Within PBE+U, Mn₂HgF₆ (space group P4₂/mnm) is found to have a lattice constant a of 5.090 Å and a lattice constant c of 10.39 Å.
Al₂PSb (space group R3m) (strained +2.4% in shear between [11̄00] and [112̄0]) was studied in HSE06@PBE, where its calculated band gap equals 0.9 eV.
Within optB88-vdW, niobium dioxide (space group I4₁/amd) is found to have a density of states within about 0.2 eV of the Fermi level of 0.264 states/eV per atom.
Pd₄Au₃Ag₂In₃ (space group P3̄m1) (pressure: 12 GPa) was studied in PET-OMat-S (machine-learned potential), where its volume equals 16 Å³ per atom.
Within GW (G0W0 from PBE), cubic barium stannate ([111] axis strained uniaxially by +0.5%) is found to have a calculated smallest direct gap of 2.543 eV. As measured, unstrained BaSnO3 (cubic perovskite, Pm-3m) has a smallest direct gap of 3.57 eV (single crystal, 300 K, STEM-EELS).
GaAlPSb (space group Pmm2) was studied in LDA, where its volume equals 24 Å³ per atom.
Ga4ISe2S (space group Cm) was studied in PET-MAD-S 1.6 (machine-learned potential) (remark: without LO-TO splitting), where its top optical phonon equals 358 cm⁻¹.
InGaP₂ (space group P3m1) was studied in SevenNet-l3i5+D3(BJ) (machine-learned potential), where its shear modulus (Hill average) equals 32.45 GPa, its Young's modulus (Hill average) equals 83.17 GPa, its elastic constant C11 equals 105.4 GPa, its elastic constant C12 equals 39.10 GPa, its elastic constant C13 equals 37.51 GPa and its elastic constant C33 equals 135.6 GPa.
Within PBE, HfSiCSn (space group P3m1) is found to have a density of states within about 0.4 eV of the Fermi level of 0.426 states/eV per atom.
CaCo₄O₈ (space group R3̄m) ([0001] axis strained uniaxially by +1%) was studied in PBEsol, where its net moment equals 0.2 μB per atom.
Within SevenNet-l3i5 (machine-learned potential), BaGa₂Al₂ (space group C2/m) is found to have a shear modulus (Hill average) of 15.10 GPa and a Young's modulus (Hill average) of 40.98 GPa.
SiGe₃O₈ (space group C2) ((010) in-plane biaxial strain of -2.4%, no out-of-plane cell relaxation) was studied in PET-MAD-S 1.6 (machine-learned potential), where its energy relative to the unstrained cell equals 2.567 meV/atom and its mean in-plane stress, positive in tension equals -1.238 GPa.
Within SevenNet-l3i5 (machine-learned potential), ScSiGeNbO₈ (space group I4̄m2) is found to have an elastic constant C44 of 78.85 GPa, a Poisson's ratio (Hill average) of 0.321, a longitudinal speed of sound in a polycrystal of 8.436 km/s, a transverse speed of sound in a polycrystal of 4.333 km/s and an elastic Debye temperature of 646.0 K.
Within PET-OMat-S (machine-learned potential), TiSnS4 (space group Pc) (+2.4% biaxial strain in the (001) plane) (remark: doubtful: it relaxed to a cell whose proportions differ from the given one's by over 8%) is found to have an energy relative to the unstrained cell of 3.186 meV/atom and a mean in-plane stress, positive in tension of 0.739 GPa.
Within WC, Pt₂Ni₂SiGe₃ (space group Pm) (biaxially strained by -1.5% in the (010) plane) is found to have a density of states within about 0.2 eV of the Fermi level of 0.312 states/eV per atom.
Within mBJ, Hf₃SiO₈ (space group Immm) is found to have a calculated smallest direct gap of 4.669 eV.
MgZnO₂ (space group R3̄m) was studied in AM05, where its energy relative to the P4/mmm structure equals 5.19 meV/atom.
CuAu-ordered Ga₂PAs (biaxially strained by -3% in the (001) plane) was studied in PBE+SOC (remark: without LO-TO splitting), where its top optical phonon equals 349 cm⁻¹.
Within r2SCAN, SnGe₁₃ (space group Cm) (biaxially strained by -1% in the (010) plane) is found to have a calculated band gap of 0.0 eV.
Within PBEsol, Ti2SiGe (space group Pmmm) (+1.12% shear strain between [001] and [010]) is found to have a density of states within about 0.2 eV of the Fermi level of 0.576 states/eV per atom, an energy relative to the unstrained cell of -0.185 meV/atom and a shear stress of -0.314 GPa.
Within r2SCAN, Ta₂NbVO₁₀ (space group Pm) ((001) in-plane biaxial strain of -2.4%, no out-of-plane cell relaxation) (remark: doubtful) is found to have a mean electron mass of 1.55 electron masses.
Within PBE, ZrCo₂ (space group Fd3̄m) (biaxially strained by +1% in the (001) plane) is found to have a density of states within about 0.2 eV of the Fermi level of 1.261 states/eV per atom.
La₂GaScO₆ (space group P4/mmm) (pressure: 20 GPa) was studied in r2SCAN, where its calculated band gap equals 3.4 eV.
Within PET-OMAD-S (machine-learned potential), Ag4Rh2HgSi (space group R3m) is found to have a lowest optical phonon at the zone centre (negative if imaginary) of 56.56 cm⁻¹.
Within PET-OMAD-S (machine-learned potential), Co4GeSi3 (space group R3) (+3% biaxial strain in the (0001) plane) is found to have an energy relative to the unstrained cell of 21.94 meV/atom and a mean in-plane stress, positive in tension of 10.31 GPa.
Within PBEsol, Y₂Ti₂O₃S₃ (space group P4̄m2) (pressure: 7.5 GPa) is found to have a change in volume of -6.426 %.
Within MACE-MPA-0+D3(BJ) (machine-learned potential), boron nitride (space group F4̄3m) ([110] axis strained uniaxially by -2.4%) is found to have a volume of 6 Å³ per atom. As measured, unstrained BN (F-43m) has a volume of 5.91 Å³/atom (diffraction).
cubic sodium tungsten bronze (NaWO₃) was studied in r2SCAN, where its energy of formation equals -2.3 eV per atom.
Within LDA, AlBNP (space group P6̄m2) is found to have a calculated smallest direct gap of 0.951 eV.
An ultrathin sheet of WVS₄ (biaxially strained in plane by +1.6%) was studied in r2SCAN (remark: without LO-TO splitting), where its top optical phonon equals 408 cm⁻¹.
Lu₂InGaSe₆ (space group P3̄m1) was studied in PET-MAD-S 1.6 (machine-learned potential), where its volume equals 28 Å³ per atom.
Within PBEsol, titanium orthosilicate (space group F4̄3m) (strained +3.6% in shear between [110] and [001]) (remark: doubtful: it includes the strain energy of another functional's geometry) is found to have an energy relative to the unstrained cell of 2.989 meV/atom.